In experiments on BaS3Ti (hexagonal room-temperature phase, P63cm), the band gap is 0.3 eV (300 K, scanning tunnelling spectroscopy). BaS<sub>3</sub>Ti in P3m1 was studied in GW (G₀W₀@PBE), where its calculated electronic band gap equals 1.5 eV.

GeSn<sub>3</sub>Te<sub>4</sub> in P2/c (-1.5% uniaxial deformation along [001]) was studied in hybrid DFT (HSE06), where its calculated electronic band gap equals 0.3 eV.

Within DFT (LDA), C<sub>4</sub>H<sub>20</sub>B<sub>4</sub>Cl<sub>2</sub>N<sub>2</sub>O<sub>6</sub> in P-1 (at p = 1 GPa) is found to have a calculated electronic band gap of 3.7 eV.

C<sub>2</sub>HfN<sub>2</sub>TaTi<sub>2</sub> in C2/m was studied in HSE12s, where its calculated electronic band gap equals 0.0 eV.

Within DFT (r2SCAN), double perovskite AlO<sub>6</sub>Sr<sub>2</sub>Ta is found to have a calculated electronic band gap of 4.1 eV.

CdInLaSe<sub>2</sub>Te in Pm was studied in rev-vdW-DF2, where its calculated electronic band gap equals 1.2 eV.

C<sub>8</sub>H<sub>7</sub>BrO<sub>2</sub> in P-1 (at p = 2 GPa) was studied in HSE06+D3(BJ), where its calculated electronic band gap equals 3.2 eV.

Within PBE0, C2H4FNS in P-1 is found to have a calculated electronic band gap of 4.6 eV.

Within DFT (r2SCAN), Rh2Pd2SbAs in P4mm is found to have a calculated electronic band gap of 0.0 eV.

Within DFT-PBEsol, Sr2GeO2Te2 in C2/m (at 1.5 GPa) is found to have a calculated electronic band gap of 0.5 eV.

Experimentally, GaS (P63/mmc) at ambient pressure has a band gap of 2.5 eV. beta-GaS in P6<sub>3</sub>/mmc (at p = 1 GPa) was studied in HSE06+D3, where its calculated electronic band gap equals 2.4 eV.

Within DFT (r2SCAN), Nb<sub>2</sub>O<sub>9</sub>Pb<sub>3</sub>Sn in P-3m1 is found to have a calculated electronic band gap of 0.0 eV.

Ag<sub>7</sub>Ru in I4/mmm was studied in vdW-DF2, where its calculated electronic band gap equals 0.0 eV.

CsCl-type AlIr (at p = 16 GPa) was studied in DFT (r2SCAN), where its calculated electronic band gap equals 0.0 eV.

Al<sub>3</sub>Ni<sub>3</sub>Ru<sub>2</sub>Si<sub>2</sub> in Amm2 (+3% isotropic strain within the (001) plane) was studied in hybrid DFT (HSE06), where its calculated electronic band gap equals 0.0 eV.

Experiment gives unstrained CdTiO3 (Pnma) a band gap of 2.8 eV (powder, diffuse reflectance). Within EV93, CdTiO3 in Pnma (+1.6% uniaxial strain along [001]) is found to have a calculated electronic band gap of 2.3 eV.

Within hybrid DFT (HSE06), O<sub>6</sub>Pb<sub>2</sub>PtZn in R3 (ordered, space group R3, 74% unlike pairs) is found to have a calculated electronic band gap of 2.6 eV.

Within DFT (LDA), Hg<sub>4</sub>N<sub>12</sub>OP<sub>6</sub> in I-43m is found to have a calculated electronic band gap of 1.5 eV.

When Ag2CO3 (P21/m) is measured, the optical gap is 2.36 eV (from a Tauc plot for an indirect gap, at an unstated temperature, by diffuse reflectance, on a powder). Ag<sub>2</sub>CO<sub>3</sub> in P2<sub>1</sub>/m (+0.75% uniaxial deformation along [100]) was studied in DD-r2SCANH, where its calculated electronic band gap equals 2.5 eV.

Within DFT-PBEsol, As<sub>3</sub>Ga<sub>4</sub>InP<sub>2</sub> in Imm2 (-2% uniaxial deformation along [010]) is found to have a calculated electronic band gap of 0.5 eV.

In the lab, PdSe2 (layered pentagonal, Pbca) shows a band gap of 0.5 eV (optical transmission and reflection). Within hybrid DFT (HSE06), 1T-PdSe<sub>2</sub> is found to have a calculated electronic band gap of 0.0 eV.

NiRu<sub>7</sub> in Fm-3m was studied in hybrid DFT (HSE06), where its calculated electronic band gap equals 0.0 eV.

Within DD-RSH-CAM, CaCl<sub>4</sub>Ge in C2/m is found to have a calculated electronic band gap of 4.9 eV.

BrH<sub>2</sub>I<sub>3</sub>Y<sub>2</sub> in P-3m1 (ordered, space group P-3m1, 5% unlike pairs) was studied in HSE06+D3, where its calculated electronic band gap equals 3.8 eV.